DFT results

We ran PET-OMat-S (machine-learned potential) on cubic lutetium dihydride (remark: without LO-TO splitting) and found that its maximum zone-center phonon frequency (no LO-TO splitting) is 1188 cm^-1. In the lab, it shows a highest zone-centre phonon of 1200 cm⁻¹ (powder, Raman spectroscopy).
We ran PET-OMAD-S (machine-learned potential) on Mo2RuCu (space group P4mm) (remark: without LO-TO splitting) and found that its maximum zone-center phonon frequency (no LO-TO splitting) is 223 cm^-1.
We ran DFT (PBEsol) on B2 rhodium aluminide (using the RhGa cell parameters) (remark: without LO-TO splitting) and found that its maximum zone-center phonon frequency (no LO-TO splitting) is 275 cm^-1.
We ran DFT (PBEsol) on NaHF2 (space group R-3m) (at 2 GPa) (remark: without LO-TO splitting) and found that its maximum zone-center phonon frequency (no LO-TO splitting) is 1780 cm^-1. Experiment gives NaHF2 (R-3m) at ambient pressure a highest zone-centre phonon of 1500 cm⁻¹ (A2u, HF2 asymmetric stretch, broad band, vibrational and neutron spectroscopy).
When B2 MgPd is calculated with PET-OMAD-S (machine-learned potential) (remark: without LO-TO splitting), the maximum zone-center phonon frequency (no LO-TO splitting) is 246 cm^-1.
When fluorite calcium fluoride is calculated with DFT (PBEsol) (remark: without LO-TO splitting), the maximum zone-center phonon frequency (no LO-TO splitting) is 319 cm^-1. In the lab, CaF2 (Fm-3m) shows a highest zone-centre phonon of 323 cm⁻¹ (fluorite, single crystal, 300 K, Raman spectroscopy).
When LiZnP (space group F-43m) is calculated with PET-OMAD-S (machine-learned potential) (remark: without LO-TO splitting), the maximum zone-center phonon frequency (no LO-TO splitting) is 375 cm^-1. As measured, it has a highest zone-centre phonon of 363 cm⁻¹ (Raman scattering).
We ran PET-OMat-S (machine-learned potential) on CuAu-ordered GaAlAs2 (space group P-4m2, no. 115) (remark: without LO-TO splitting) and found that its maximum zone-center phonon frequency (no LO-TO splitting) is 358 cm^-1.
We ran PET-OMAD-S (machine-learned potential) on CaCdC2O6 (space group R-3) (remark: without LO-TO splitting) and found that its maximum zone-center phonon frequency (no LO-TO splitting) is 1391 cm^-1.
We ran r2SCAN meta-GGA on hcp rhenium (under biaxial strain of +1.2% in the (0001) plane) (remark: without LO-TO splitting) and found that its maximum zone-center phonon frequency (no LO-TO splitting) is 107 cm^-1.
When ReAl2 (space group P6_3/mmc, no. 194) is calculated with DFT (PBEsol) (remark: without LO-TO splitting), the maximum zone-center phonon frequency (no LO-TO splitting) is 440 cm^-1.
We ran DFT (PBEsol) on Ba2PdO3 (space group Immm, no. 71) (remark: without LO-TO splitting) and found that its maximum zone-center phonon frequency (no LO-TO splitting) is 540 cm^-1.
When VNbCN (space group P3m1, no. 156) is calculated with SevenNet-l3i5 (machine-learned potential) (remark: without LO-TO splitting), the maximum zone-center phonon frequency (no LO-TO splitting) is 810 cm^-1.
When PtGe (space group P63/mmc) is calculated with PET-MAD-S 1.6 (machine-learned potential) (remark: without LO-TO splitting), the maximum zone-center phonon frequency (no LO-TO splitting) is 206 cm^-1.
When HfAu2Ga (space group Fm-3m) is calculated with DFT-LDA (remark: without LO-TO splitting), the maximum zone-center phonon frequency (no LO-TO splitting) is 122 cm^-1.
We ran DFT-LDA on NaCl-type barium oxide (remark: without LO-TO splitting) and found that its maximum zone-center phonon frequency (no LO-TO splitting) is 107 cm^-1. In experiments on BaO (Fm-3m), the highest zone-centre phonon is 146 cm⁻¹ (infrared TO mode).
We ran DFT (PBEsol) on Al2AsSb (space group P-4m2, no. 115) (remark: without LO-TO splitting) and found that its maximum zone-center phonon frequency (no LO-TO splitting) is 356 cm^-1.
When chalcopyrite silver gallium selenide is calculated with DFT (PBEsol) (remark: without LO-TO splitting), the maximum zone-center phonon frequency (no LO-TO splitting) is 237 cm^-1. In experiments on AgGaSe2 (I-42d), the highest zone-centre phonon is 254.8 cm⁻¹ (Raman scattering).
We ran DFT (PBEsol) on In2AlAs3 (space group P3m1) (remark: without LO-TO splitting) and found that its maximum zone-center phonon frequency (no LO-TO splitting) is 349 cm^-1.
We ran DFT (PBEsol) on MgZnSe2 (space group R3m, no. 160) (remark: without LO-TO splitting) and found that its maximum zone-center phonon frequency (no LO-TO splitting) is 294 cm^-1.
When AuCu2In (space group P3m1, no. 156) is calculated with PET-OMat-S (machine-learned potential) (remark: doubtful: it relaxed to a cell whose proportions differ from the given one's by over 8%; without LO-TO splitting), the maximum zone-center phonon frequency (no LO-TO splitting) is 217 cm^-1.
We ran DFT (PBEsol) on rock-salt potassium bromide (space group Fm-3m, no. 225) (remark: without LO-TO splitting) and found that its maximum zone-center phonon frequency (no LO-TO splitting) is 115 cm^-1. In experiments on KBr (Fm-3m), the highest zone-centre phonon is 115 cm⁻¹ (film, far-infrared transmission).
When TiMoN (space group R3m, no. 160) is calculated with DFT (PBEsol) (remark: without LO-TO splitting), the maximum zone-center phonon frequency (no LO-TO splitting) is 601 cm^-1.
We ran r2SCAN meta-GGA on AlB2-type magnesium diboride (20 GPa) (remark: doubtful; without LO-TO splitting) and found that its maximum zone-center phonon frequency (no LO-TO splitting) is 761 cm^-1.